Simulation summary

Task: estimate the PBEsol result for the (100) surface of Mg2Zn3Te5 (space group Imm2) (film thickness 6.6 Å).
Answer: ionization energy 5.4 eV

Experimentally, SrTiO3 (cubic perovskite, Pm-3m) has an ionisation energy of 7.5 eV ((001) face, photoelectron spectroscopy).
Q: What does PBEsol give for the (100) surface of tetragonal SrTiO3 (space group I4/mcm) (11.0 Å film)?
A: The ionization energy is 6.3 eV.

Task: estimate the r²SCAN+D3(BJ) result for the (100) surface of Sr2GaSbO6 (space group I4/m) (8.3 Å film).
Answer: ionization energy 6.2 eV

Task: estimate the HSE06@PBE result for the (10-10) surface of Al5GaN6 (space group P31m) (film thickness 14.1 Å).
Answer: ionization energy 6.8 eV

Q: What does HSE06 give for the (100) surface of In3AsSb2 (space group I-4m2) (film thickness 6.8 Å)?
A: The ionization energy is 5.0 eV.

Q: What does r2SCAN give for the (001) surface of tetragonal scheelite BiVO4 (space group I41/a) (11.6 Å film)?
A: The ionization energy is 7.5 eV.

Q: What does RPBE give for Ge substituting for B in a sheet of AlBN2 (1 in 8)?
A: The ionization energy is 3.2 eV.

As measured, TiO2 (anatase, I41/amd) has an ionisation energy of 7.3 eV (valence band maximum relative to vacuum).
Task: estimate the r²SCAN+rVV10 result for the (110) surface of anatase TiO2 (space group I4_1/amd) (film thickness 12.0 Å).
Answer: ionization energy 7.1 eV

Task: estimate the PBE result for the (11-20) surface of SnSi2Ge3 (space group P3m1) (8.1-Å-thick slab passivated with hydrogen).
Answer: ionization energy 4.5 eV

Task: estimate the LDA result for the (11-20) surface of GaAlPSb (space group R3m) (film thickness 8.3 Å).
Answer: ionization energy 5.2 eV

Q: What does revPBE give for the (11-20) surface of GaAl2P3 (space group P3m1) (film thickness 3.9 Å)?
A: The ionization energy is 5.7 eV.

Task: estimate the optB88-vdW result for the (110) surface of zinc-blende SiGe (15.7-Å-thick slab passivated with hydrogen).
Answer: ionization energy 4.7 eV

Task: estimate the PBEsol result for the (010) surface of HfZrO4 (space group Pc) (15.9 Å film).
Answer: ionization energy 7.1 eV

Q: What does LDA give for the (11-20) surface of Al3As2Sb (space group P3m1) (film thickness 8.3 Å)?
A: The ionization energy is 5.2 eV.

Q: What does PBE+D3 give for the (100) surface of Zn2NCl (space group Pna2_1) (film thickness 9.1 Å)?
A: The ionization energy is 5.7 eV.

Task: estimate the RPBE+D3 result for the (0001) surface of MgSiO3 ilmenite (film thickness 4.6 Å).
Answer: ionization energy 4.2 eV

Experiment gives GaSb (F-43m) an ionisation energy of 4.76 eV.
Task: estimate the WC result for the (10-10) surface of wurtzite GaSb (space group P63mc) (11.2 Å film).
Answer: ionization energy 4.5 eV

Q: What does LAK give for the (110) surface of Cd3SSe2 (space group Cmc2_1) (film thickness 4.2 Å)?
A: The ionization energy is 6.3 eV.

Q: What does MS2 give for a two-dimensional structure of 1T-HfS2 (space group P-3m1) (2-layer slab)?
A: The ionization energy is 6.6 eV.

Task: estimate the PBEsol result for the (001) surface of CdBiS2Cl (space group Pnma) (film thickness 12.5 Å).
Answer: ionization energy 5.1 eV

Q: What does r2SCAN give for the (111) surface of vacancy-ordered double perovskite Rb2TeCl6 (space group Fm-3m) (film thickness 18.3 Å)?
A: The ionization energy is 6.3 eV.

Task: estimate the PBEsol result for the (11-20) surface of CdHgZnSe3 (space group P3m1) (4.2 Å film).
Answer: ionization energy 5.6 eV

Q: What does PBEsol give for the (010) surface of BeZn2S2Te (space group Imm2) (film thickness 7.8 Å)?
A: The ionization energy is 4.9 eV.

Task: estimate the PBEsol result for the (11-20) surface of HgZnTe2 (space group R3m) (6.7 Å film).
Answer: ionization energy 5.1 eV

Q: What does PBEsol give for the (100) surface of Si3CGe2 (space group Imm2) (film thickness 3.6 Å)?
A: The ionization energy is 5.0 eV.

Task: estimate the r²SCAN+rVV10 result for a two-dimensional structure of brucite-type H2FeO2 (thickness 1 layer).
Answer: ionization energy 1.3 eV

Task: estimate the PBE+D3(BJ) result for a two-dimensional structure of HfSnS4 (space group C2/m) (thickness 1 layer).
Answer: ionization energy 6.5 eV

Task: estimate the r²SCAN+D3(BJ) result for a two-dimensional structure of BiInSe3 (space group C2/m) (thickness 1 layer).
Answer: ionization energy 6.0 eV

Q: What does PBE+D4 give for the (100) surface of InGa2P2As (space group Imm2) (film thickness 8.1 Å)?
A: The ionization energy is 5.2 eV.

Task: estimate the vdW-DF-C09 result for a sheet of HfNCl (space group R-3m) (1 layer).
Answer: ionization energy 6.8 eV

Experimentally, AgCl (Fm-3m) has an ionisation energy of 7.55 eV (UPS).
Q: What does PBE0@PBE give for the (001) surface of chlorargyrite (AgCl) (film thickness 5.4 Å)?
A: The ionization energy is 7.3 eV.

Task: estimate the revTPSS result for the (110) surface of NaSi2N3 (space group Cmc2_1) (film thickness 9.5 Å).
Answer: ionization energy 4.4 eV